{"formula": "Ag1 As1 In2 S2", "sg": "I-4m2, no. 119", "xc": "HSE06", "calculated direct band gap [eV]": 0.78}
{"formula": "Cd2In2O5", "sg": "R3m", "xc": "HSE06", "calculated direct band gap [eV]": 1.60}
{"formula": "ordered CdTe0.2S0.8", "sg": "I-4m2, no. 119", "xc": "HSE06", "calculated direct band gap [eV]": 1.43, "measured": "CdTe0.2S0.8 (alloy, wurtzite, P63mc): optical gap = 2.0 eV (film, direct allowed transition, optical transmission)"}
{"formula": "Ag3 S4 Ta1", "sg": "P-43m, no. 215", "xc": "HSE06", "calculated direct band gap [eV]": 3.33}
{"formula": "Ca1 H1 Na1 O4 Si1", "sg": "P2_1, no. 4", "xc": "HSE06", "calculated direct band gap [eV]": 6.29}
{"formula": "Mg1 N2 Ti1", "sg": "I4_1/amd, no. 141", "xc": "HSE06", "calculated direct band gap [eV]": 0.76, "theoretical density [g/cm³]": 4.34, "energy relative to competing phases [meV/atom]": 44}
{"formula": "Br3 Nd1 Y1", "sg": "C2/m, no. 12", "xc": "r2SCAN+rVV10", "remark": "4f levels left out", "calculated direct band gap [eV]": 0.78}
{"formula": "Ir1 O12 Y6", "sg": "R-3, no. 148", "xc": "r2SCAN", "calculated direct band gap [eV]": 1.35}
{"formula": "As3 Cs1 O12 Sn2", "sg": "R-3c, no. 167", "xc": "HSE06", "calculated direct band gap [eV]": 4.23, "theoretical density [g/cm³]": 4.68, "energy relative to competing phases [meV/atom]": -11}
{"formula": "Ca1 La1 Mn1 O6 Ta1", "sg": "Pc, no. 7", "xc": "r2SCAN+U", "calculated direct band gap [eV]": 3.06}
{"formula": "layered perovskite Sr2TiO4", "xc": "HSE06", "calculated direct band gap [eV]": 3.72, "calculated band gap in the presence of spin-orbit coupling [eV]": 3.54, "measured": "band gap = 3.5 eV (powder, UV-Vis against BaSO4)"}
{"formula": "ordered Mg0.75Zn0.25O", "sg": "Cm, no. 8", "xc": "HSE06", "calculated direct band gap [eV]": 4.32, "theoretical density [g/cm³]": 3.55, "energy relative to competing phases [meV/atom]": 66}
{"formula": "LN-type ZnTiO3", "xc": "HSE06", "calculated direct band gap [eV]": 4.62, "measured": "ZnTiO3 (R-3): band gap = 3.1 eV"}
{"formula": "Ba1 F1 Mn1 P1", "sg": "P4/nmm, no. 129", "xc": "HSE06", "calculated direct band gap [eV]": 1.91}
{"formula": "TiSn2O6", "sg": "P42/mnm", "xc": "r2SCANh", "calculated direct band gap [eV]": 3.22, "calculated band gap in the presence of spin-orbit coupling [eV]": 3.22, "theoretical density [g/cm³]": 6.16, "energy relative to competing phases [meV/atom]": 33}
{"formula": "F2 Sn1", "sg": "P4_12_12, no. 92", "xc": "HSE06", "calculated direct band gap [eV]": 4.92, "calculated band gap in the presence of spin-orbit coupling [eV]": 4.24, "theoretical density [g/cm³]": 4.29, "energy relative to competing phases [meV/atom]": -16, "measured": "F2 Sn1 (monoclinic, C2/c): density = 4.875 g/cm³ (single crystal, 293 K, X-ray)"}
{"formula": "Cd2 S3 Zn1", "sg": "Imm2, no. 44", "xc": "HSE06", "calculated direct band gap [eV]": 2.37, "calculated band gap in the presence of spin-orbit coupling [eV]": 2.36}
{"formula": "CaAl2O4", "sg": "P21/m", "xc": "HSE06", "calculated direct band gap [eV]": 6.91}
{"formula": "Bi7 Cs3 Se12", "sg": "Cm, no. 8", "xc": "HSE06", "calculated direct band gap [eV]": 1.16}
{"formula": "Mn2FeTaO6", "sg": "R3", "xc": "HSE06", "calculated direct band gap [eV]": 2.61, "calculated band gap in the presence of spin-orbit coupling [eV]": 2.57}
{"formula": "Pb6WO6(BO3)2", "sg": "Cmcm", "xc": "HSE06", "calculated direct band gap [eV]": 3.24}
{"formula": "Cd3BeS4", "sg": "I-42m", "xc": "r2SCAN", "calculated direct band gap [eV]": 2.12}
{"formula": "MgSiF6", "sg": "R-3", "xc": "HSE06", "calculated direct band gap [eV]": 10.41}
{"formula": "Be1 Cd1 S2", "sg": "Pna2_1, no. 33", "xc": "HSE06", "calculated direct band gap [eV]": 3.60}
{"formula": "Mn3 O4 Rb2", "sg": "C2/c, no. 15", "xc": "HSE06", "calculated direct band gap [eV]": 2.32}
{"formula": "post-perovskite CaPtO3", "xc": "PBE0", "calculated direct band gap [eV]": 4.03, "theoretical density [g/cm³]": 8.29, "energy relative to competing phases [meV/atom]": 11}
{"formula": "LiCuGa2Te4", "sg": "I-4", "xc": "HSE06", "calculated direct band gap [eV]": 1.81, "theoretical density [g/cm³]": 5.22, "energy relative to competing phases [meV/atom]": 6}
{"formula": "Al1 Mg1 O4 Sc1", "sg": "R3m, no. 160", "xc": "HSE06", "calculated direct band gap [eV]": 6.13, "theoretical density [g/cm³]": 3.54, "energy relative to competing phases [meV/atom]": 53}
{"formula": "BaSn3S4", "sg": "Pm", "xc": "HSE06", "calculated direct band gap [eV]": 1.28, "calculated band gap in the presence of spin-orbit coupling [eV]": 1.21}
{"formula": "BiTaO4", "sg": "Pbcn", "xc": "HSE06", "calculated direct band gap [eV]": 4.20, "calculated band gap in the presence of spin-orbit coupling [eV]": 3.37, "measured": "BiTaO4 (P-1): band gap = 2.77 eV (powder, UV-visible diffuse reflectance); BiTaO4 (P-1): band gap = 3.06 eV (powder, UV-vis diffuse reflectance)"}
{"formula": "Cu2 Hg1 S2 Si1 Te2", "sg": "C2, no. 5", "xc": "HSE06", "calculated direct band gap [eV]": 1.08, "theoretical density [g/cm³]": 5.94, "energy relative to competing phases [meV/atom]": 74}
{"formula": "BaBe2N2", "sg": "I4/mcm", "xc": "HSE06", "calculated direct band gap [eV]": 2.38}